DFT results

| Crystal | Symmetry | System | Method | Remark | Result | measured |
|---|---|---|---|---|---|---|
| V4W | R-3m | at 12 GPa | r2SCAN | - | computed E_gap 0.00 eV | - |
| Nb7Pt | P4/mmm | - | HSE06 | - | computed E_gap 0.00 eV | - |
| beta-TiCu3 | - | -3% uniaxial strain along [010], other dimensions held | PET-OMAD-S (machine-learned potential) | - | minimum optical phonon frequency ω_min at the Γ point (imaginary modes negative) 110.6 cm⁻¹ | - |
| RbPbIrH6 | P3m1 | - | r2SCAN | - | harmonic average of the effective mass of holes over crystal directions 2.186 m_e | - |
| Sc2AuAl | P4/mmm | - | PBEsol | without LO-TO splitting | highest phonon wavenumber at q = 0 (without LO–TO splitting) 268 cm⁻¹ | - |
| Sc2RuNi | P4/mmm | - | r2SCAN+rVV10 | - | formation enthalpy -0.60 eV atom⁻¹ | - |
| CsSiS3 | P-1 | on the lattice of CsSiSe3 | HSE06 | - | computed minimum vertical band gap 3.619 eV | - |
| CdHg3Te4 | Amm2 | - | BEEF-vdW | - | average volume per atom 38.1 Å³ per atom | - |
| Ba2Zn4BiP3 | C222 | - | r2SCAN | - | average nearest-neighbor distance around P (CN = 4) 2.617 angstrom | - |
| MgZn3S2Te2 | C2 | - | HISS | - | minimum optical phonon frequency ω_min at the Γ point (imaginary modes negative) 72.81 cm⁻¹ | - |
| SnGe3S3Te | Pm | - | LDA | doubtful: it includes the strain energy of another functional's geometry | formation enthalpy -0.26 eV atom⁻¹ | - |
| CaMgAg4Se8 | I-4 | - | HSE06 | - | bulk modulus B 45 GPa | - |
| CaAg2GeS4 | I222 | +1.5% uniaxial strain along [100] | DD-RSH-CAM | - | computed minimum vertical band gap 2.288 eV | - |
| Ca2Rh | I4/mcm | - | PBEsol | - | N(E) within ~0.2 eV of EF 0.579 states/eV per atom; G_VRH 22.48 GPa; Young's modulus (Voigt–Reuss–Hill average) 58.39 GPa; second-order elastic constant C11 83.02 GPa; second-order elastic constant C12 39.80 GPa; second-order elastic constant C13 25.90 GPa | - |
| Rb3InP2 | Ibam | - | r2SCAN | - | formation enthalpy -0.50 eV atom⁻¹ | - |
| InGaY2N4 | R3m | +2.4% uniaxial strain along [11-20] | r2SCAN | - | minimum optical phonon frequency ω_min at the Γ point (imaginary modes negative) 39.23 cm⁻¹ | - |
| MgSc2Al | Fm-3m | - | PBEsol | without LO-TO splitting | highest phonon wavenumber at q = 0 (without LO–TO splitting) 285 cm⁻¹ | - |
| Na3Ag2AuC6 | C2/m | - | PBEsol | - | εs 6.8 | - |
| KAuC2 | P42/mmc | -2.4% biaxial strain in the (001) plane | PBEsol | - | minimum optical phonon frequency ω_min at the Γ point (imaginary modes negative) 25.51 cm⁻¹; direction-averaged optical dielectric constant 4.621; directionally averaged long-wavelength refractive index 2.150; double refraction (ne − no) -0.517 | - |
| scandium sesquisulfide | R-3c | +1.6% biaxial strain in the (11-20) plane | AM05 | - | computed minimum vertical band gap 1.605 eV | unstrained Sc2S3 (Fddd): band gap 2.53 eV (powder, diffuse reflection spectroscopy) |
| CaAg2Te2 | P-3m1 | - | AM05 | - | computed E_gap 1.07 eV | - |
| PdPt3Te4 | C2/m | - | r2SCAN | - | average volume per atom 21.9 Å³ per atom | - |
| BeHg3S4 | I-42m | - | mBJ | - | conduction-band effective mass 0.19 m_e | - |
| CsHg2 | Imma | - | r2SCAN | - | a 5.636 angstrom; cell length b 8.740 angstrom; unit cell dimension c 9.334 angstrom; volumetric mass density 7.716 g/cc; mean nearest-neighbour (NN) spacing 3.352 angstrom | - |